{"compound": "Gd₃SbO₃", "space_group": "C2/m, monoclinic", "method": "r²SCAN", "remark": "without scattering by spins", "lattice contribution to the thermal conductivity along a at 300 K (Boltzmann transport, r2SCAN functional) [W/m-K]": 2.21, "r2SCAN lattice thermal conductivity κL in the b direction at 300 K from the phonon Boltzmann equation [W/m-K]": 3.76, "lattice contribution to the c-axis thermal conductivity at 300 K from Boltzmann transport theory at the r2SCAN level [W/m-K]": 2.06, "isotopically pure average lattice thermal conductivity at 300 K (r2SCAN, BTE) [W/m-K]": 2.66, "LTC in the direction of easiest heat flow at 300 K from the phonon Boltzmann equation at the r2SCAN level [W/m-K]": 3.76}
{"compound": "indium monosulfide", "space_group": "Pnnm, orthorhombic", "method": "r²SCAN", "lattice contribution to the thermal conductivity along a at 300 K (Boltzmann transport, r2SCAN functional) [W/m-K]": 3.08, "r2SCAN lattice thermal conductivity κL in the b direction at 300 K from the phonon Boltzmann equation [W/m-K]": 6.49, "lattice contribution to the c-axis thermal conductivity at 300 K from Boltzmann transport theory at the r2SCAN level [W/m-K]": 8.80, "Λ50 at 300 K (phonon BTE, r2SCAN) [nm]": 91.8, "isotopically pure average lattice thermal conductivity at 300 K (r2SCAN, BTE) [W/m-K]": 6.14, "fractional four-phonon contribution to the inverse lifetime of heat-carrying phonons at 300 K from Boltzmann transport theory at the r2SCAN level [%]": 6.3}
{"compound": "Li3VS4", "space_group": "P-43m", "method": "r²SCAN", "lattice contribution to the thermal conductivity along a at 300 K (Boltzmann transport, r2SCAN functional) [W/m-K]": 2.59, "r2SCAN lattice thermal conductivity κL in the b direction at 300 K from the phonon Boltzmann equation [W/m-K]": 2.59, "lattice contribution to the c-axis thermal conductivity at 300 K from Boltzmann transport theory at the r2SCAN level [W/m-K]": 2.59, "Λ50 at 300 K (phonon BTE, r2SCAN) [nm]": 27.7, "isotopically pure average lattice thermal conductivity at 300 K (r2SCAN, BTE) [W/m-K]": 2.60, "fractional four-phonon contribution to the inverse lifetime of heat-carrying phonons at 300 K from Boltzmann transport theory at the r2SCAN level [%]": 37.4}
{"compound": "BaInAlTe₄", "space_group": "P4/nbm, tetragonal", "method": "r²SCAN", "lattice contribution to the thermal conductivity along a at 300 K (Boltzmann transport, r2SCAN functional) [W/m-K]": 1.28, "r2SCAN lattice thermal conductivity κL in the b direction at 300 K from the phonon Boltzmann equation [W/m-K]": 1.28, "lattice contribution to the c-axis thermal conductivity at 300 K from Boltzmann transport theory at the r2SCAN level [W/m-K]": 2.17, "Λ50 at 300 K (phonon BTE, r2SCAN) [nm]": 27.4, "isotopically pure average lattice thermal conductivity at 300 K (r2SCAN, BTE) [W/m-K]": 1.59, "fractional four-phonon contribution to the inverse lifetime of heat-carrying phonons at 300 K from Boltzmann transport theory at the r2SCAN level [%]": 8.8}
{"compound": "Ca₃GeO₅", "space_group": "P6₃mc, hexagonal", "method": "r²SCAN", "lattice contribution to the thermal conductivity along a at 300 K (Boltzmann transport, r2SCAN functional) [W/m-K]": 4.37, "r2SCAN lattice thermal conductivity κL in the b direction at 300 K from the phonon Boltzmann equation [W/m-K]": 4.37, "lattice contribution to the c-axis thermal conductivity at 300 K from Boltzmann transport theory at the r2SCAN level [W/m-K]": 4.26, "Λ50 at 300 K (phonon BTE, r2SCAN) [nm]": 21.6, "isotopically pure average lattice thermal conductivity at 300 K (r2SCAN, BTE) [W/m-K]": 4.37, "fractional four-phonon contribution to the inverse lifetime of heat-carrying phonons at 300 K from Boltzmann transport theory at the r2SCAN level [%]": 6.2}
{"compound": "Sm2AlS", "space_group": "Cmcm", "method": "r²SCAN", "remark": "without scattering by electrons; metallic, and in good metals electrons carry most of the heat; the lattice part leaves out scattering by electrons, so may be too high", "lattice contribution to the thermal conductivity along a at 300 K (Boltzmann transport, r2SCAN functional) [W/m-K]": 8.68, "r2SCAN lattice thermal conductivity κL in the b direction at 300 K from the phonon Boltzmann equation [W/m-K]": 5.22, "lattice contribution to the c-axis thermal conductivity at 300 K from Boltzmann transport theory at the r2SCAN level [W/m-K]": 10.18, "isotopically pure average lattice thermal conductivity at 300 K (r2SCAN, BTE) [W/m-K]": 8.52, "LTC in the direction of easiest heat flow at 300 K from the phonon Boltzmann equation at the r2SCAN level [W/m-K]": 10.18}
{"compound": "indium arsenate", "space_group": "P2₁/c, monoclinic", "method": "r²SCAN", "lattice contribution to the thermal conductivity along a at 300 K (Boltzmann transport, r2SCAN functional) [W/m-K]": 8.98, "r2SCAN lattice thermal conductivity κL in the b direction at 300 K from the phonon Boltzmann equation [W/m-K]": 8.80, "lattice contribution to the c-axis thermal conductivity at 300 K from Boltzmann transport theory at the r2SCAN level [W/m-K]": 9.58, "Λ50 at 300 K (phonon BTE, r2SCAN) [nm]": 23.5, "isotopically pure average lattice thermal conductivity at 300 K (r2SCAN, BTE) [W/m-K]": 9.52, "fractional four-phonon contribution to the inverse lifetime of heat-carrying phonons at 300 K from Boltzmann transport theory at the r2SCAN level [%]": 4.3}
{"compound": "AgPt₂Se₃", "space_group": "P3̄m1, trigonal", "method": "r²SCAN", "lattice contribution to the thermal conductivity along a at 300 K (Boltzmann transport, r2SCAN functional) [W/m-K]": 2.77, "r2SCAN lattice thermal conductivity κL in the b direction at 300 K from the phonon Boltzmann equation [W/m-K]": 2.77, "lattice contribution to the c-axis thermal conductivity at 300 K from Boltzmann transport theory at the r2SCAN level [W/m-K]": 0.70, "Λ50 at 300 K (phonon BTE, r2SCAN) [nm]": 15.8, "isotopically pure average lattice thermal conductivity at 300 K (r2SCAN, BTE) [W/m-K]": 2.13, "fractional four-phonon contribution to the inverse lifetime of heat-carrying phonons at 300 K from Boltzmann transport theory at the r2SCAN level [%]": 19.1}
{"compound": "Ga2SbP", "space_group": "I-42d", "method": "r²SCAN", "lattice contribution to the thermal conductivity along a at 300 K (Boltzmann transport, r2SCAN functional) [W/m-K]": 28.56, "r2SCAN lattice thermal conductivity κL in the b direction at 300 K from the phonon Boltzmann equation [W/m-K]": 28.56, "lattice contribution to the c-axis thermal conductivity at 300 K from Boltzmann transport theory at the r2SCAN level [W/m-K]": 25.44, "Λ50 at 300 K (phonon BTE, r2SCAN) [nm]": 295.5, "isotopically pure average lattice thermal conductivity at 300 K (r2SCAN, BTE) [W/m-K]": 28.63, "fractional four-phonon contribution to the inverse lifetime of heat-carrying phonons at 300 K from Boltzmann transport theory at the r2SCAN level [%]": 13.5}
{"compound": "MgCd₂S₃", "space_group": "Cmc2₁, orthorhombic", "method": "r²SCAN", "lattice contribution to the thermal conductivity along a at 300 K (Boltzmann transport, r2SCAN functional) [W/m-K]": 6.02, "r2SCAN lattice thermal conductivity κL in the b direction at 300 K from the phonon Boltzmann equation [W/m-K]": 6.70, "lattice contribution to the c-axis thermal conductivity at 300 K from Boltzmann transport theory at the r2SCAN level [W/m-K]": 7.38, "Λ50 at 300 K (phonon BTE, r2SCAN) [nm]": 178.0, "isotopically pure average lattice thermal conductivity at 300 K (r2SCAN, BTE) [W/m-K]": 6.85, "fractional four-phonon contribution to the inverse lifetime of heat-carrying phonons at 300 K from Boltzmann transport theory at the r2SCAN level [%]": 17.1}
{"compound": "ordered ZnSn₀.₅Si₀.₅As₂", "space_group": "I4̄, tetragonal", "method": "r²SCAN", "lattice contribution to the thermal conductivity along a at 300 K (Boltzmann transport, r2SCAN functional) [W/m-K]": 15.14, "r2SCAN lattice thermal conductivity κL in the b direction at 300 K from the phonon Boltzmann equation [W/m-K]": 15.14, "lattice contribution to the c-axis thermal conductivity at 300 K from Boltzmann transport theory at the r2SCAN level [W/m-K]": 14.70, "Λ50 at 300 K (phonon BTE, r2SCAN) [nm]": 217.6, "isotopically pure average lattice thermal conductivity at 300 K (r2SCAN, BTE) [W/m-K]": 15.49, "fractional four-phonon contribution to the inverse lifetime of heat-carrying phonons at 300 K from Boltzmann transport theory at the r2SCAN level [%]": 8.7}
{"compound": "ordered Mg₀.₅Hg₀.₂₅Cd₀.₂₅S", "space_group": "I4̄2m, tetragonal", "method": "r²SCAN", "lattice contribution to the thermal conductivity along a at 300 K (Boltzmann transport, r2SCAN functional) [W/m-K]": 4.74, "r2SCAN lattice thermal conductivity κL in the b direction at 300 K from the phonon Boltzmann equation [W/m-K]": 4.74, "lattice contribution to the c-axis thermal conductivity at 300 K from Boltzmann transport theory at the r2SCAN level [W/m-K]": 2.11, "Λ50 at 300 K (phonon BTE, r2SCAN) [nm]": 16.4, "isotopically pure average lattice thermal conductivity at 300 K (r2SCAN, BTE) [W/m-K]": 3.93, "fractional four-phonon contribution to the inverse lifetime of heat-carrying phonons at 300 K from Boltzmann transport theory at the r2SCAN level [%]": 24.0}
{"compound": "zinc-blende BeS", "space_group": "F-43m", "method": "r²SCAN", "lattice contribution to the thermal conductivity along a at 300 K (Boltzmann transport, r2SCAN functional) [W/m-K]": 149.84, "r2SCAN lattice thermal conductivity κL in the b direction at 300 K from the phonon Boltzmann equation [W/m-K]": 149.84, "lattice contribution to the c-axis thermal conductivity at 300 K from Boltzmann transport theory at the r2SCAN level [W/m-K]": 149.84, "Λ50 at 300 K (phonon BTE, r2SCAN) [nm]": 153.6, "isotopically pure average lattice thermal conductivity at 300 K (r2SCAN, BTE) [W/m-K]": 162.44, "fractional four-phonon contribution to the inverse lifetime of heat-carrying phonons at 300 K from Boltzmann transport theory at the r2SCAN level [%]": 5.2}
{"compound": "orthorhombic perovskite yttrium scandate", "method": "r²SCAN", "lattice contribution to the thermal conductivity along a at 300 K (Boltzmann transport, r2SCAN functional) [W/m-K]": 3.72, "r2SCAN lattice thermal conductivity κL in the b direction at 300 K from the phonon Boltzmann equation [W/m-K]": 3.33, "lattice contribution to the c-axis thermal conductivity at 300 K from Boltzmann transport theory at the r2SCAN level [W/m-K]": 3.55, "Λ50 at 300 K (phonon BTE, r2SCAN) [nm]": 27.0, "isotopically pure average lattice thermal conductivity at 300 K (r2SCAN, BTE) [W/m-K]": 3.54, "fractional four-phonon contribution to the inverse lifetime of heat-carrying phonons at 300 K from Boltzmann transport theory at the r2SCAN level [%]": 16.6, "expt.": "YScO3 (cubic sesquioxide, Ia-3): thermal conductivity = 4.1 W/(m K) (single crystal, undoped)"}
{"compound": "α-lithium aluminate", "method": "r²SCAN", "lattice contribution to the thermal conductivity along a at 300 K (Boltzmann transport, r2SCAN functional) [W/m-K]": 30.41, "r2SCAN lattice thermal conductivity κL in the b direction at 300 K from the phonon Boltzmann equation [W/m-K]": 30.41, "lattice contribution to the c-axis thermal conductivity at 300 K from Boltzmann transport theory at the r2SCAN level [W/m-K]": 10.87, "Λ50 at 300 K (phonon BTE, r2SCAN) [nm]": 15.5, "isotopically pure average lattice thermal conductivity at 300 K (r2SCAN, BTE) [W/m-K]": 24.86, "fractional four-phonon contribution to the inverse lifetime of heat-carrying phonons at 300 K from Boltzmann transport theory at the r2SCAN level [%]": 15.3, "expt.": "LiAlO2 (P41212): thermal conductivity = 13.5 W/(m K) (300 K, experimental value quoted from Ortiz et al.)"}
{"compound": "CaBr₄", "space_group": "P1̄, triclinic", "method": "r²SCAN", "lattice contribution to the thermal conductivity along a at 300 K (Boltzmann transport, r2SCAN functional) [W/m-K]": 0.84, "r2SCAN lattice thermal conductivity κL in the b direction at 300 K from the phonon Boltzmann equation [W/m-K]": 0.72, "lattice contribution to the c-axis thermal conductivity at 300 K from Boltzmann transport theory at the r2SCAN level [W/m-K]": 0.59, "Λ50 at 300 K (phonon BTE, r2SCAN) [nm]": 9.7, "isotopically pure average lattice thermal conductivity at 300 K (r2SCAN, BTE) [W/m-K]": 0.74, "fractional four-phonon contribution to the inverse lifetime of heat-carrying phonons at 300 K from Boltzmann transport theory at the r2SCAN level [%]": 10.9}